Computed values

crystal	space group	system	method	result	experiment
fcc Ir	Fm-3m	-0.75% uniaxial strain along [111]	MGGAC	density of states within about 0.2 eV of the Fermi level 0.887 states/eV per atom; mean Fermi velocity 8.005 10⁵ m/s; Drude plasma energy (mean over directions) 10.61 eV; Drude plasma energy (in the basal plane) 10.60 eV; Drude plasma energy (along c) 10.63 eV; resistivity times mean free path, ρλ (mean over directions) 3.801 10⁻¹⁶ Ω m²	Ir (Fm-3m): product of resistivity and mean free path 3.8 10⁻¹⁶ Ω m² (film, 295 K, by Fuchs' model, Fuchs-Sondheimer fit of resistivity against thickness)
S1 Ta1	No. 109	-	r²SCAN+SOC	density of states within about 0.2 eV of the Fermi level 0.466 states/eV per atom; mean Fermi velocity 5.209 10⁵ m/s	-